Simulation summary

[DFT (r2SCAN)] WPt4Cu (C2/m): ΔE_f = -0.22 eV/atom
[DFT (r2SCAN)] LaNi2GeP (P4/nmm, no. 129): ΔE_f = -0.92 eV/atom
[DFT (r2SCAN)] Li2Au5Cd (I4/mmm): ΔE_f = -0.37 eV/atom
[DFT (r2SCAN)] BaZnAsH (P3m1, no. 156): ΔE_f = -0.87 eV/atom
[DFT (r2SCAN)] Ru5AlGe4 (P4/mmm): ΔE_f = -0.35 eV/atom
[DFT (r2SCAN)] NaSi17 (Fd-3m): ΔE_f = 0.06 eV/atom
[r2SCAN+U] Cu2TaF8 (P-3m1, no. 164): ΔE_f = -2.54 eV/atom
[DFT (r2SCAN)] LiDyO2 (P21/c): ΔE_f = -3.18 eV/atom
[r2SCAN+U] Co2Ti3P6TeO24 (R3): ΔE_f = -2.43 eV/atom
[DFT (r2SCAN)] SrPd2Ga2 (P4/nmm): ΔE_f = -0.75 eV/atom
[r2SCAN+rVV10] La8GeP5 (I-4, no. 82): ΔE_f = -1.45 eV/atom
[DFT (r2SCAN)] HoOF (R-3m, no. 166): ΔE_f = -4.28 eV/atom; vs observed: formation enthalpy = -1220 kJ/mol (powder, 298 K, oxide melt drop solution calorimetry)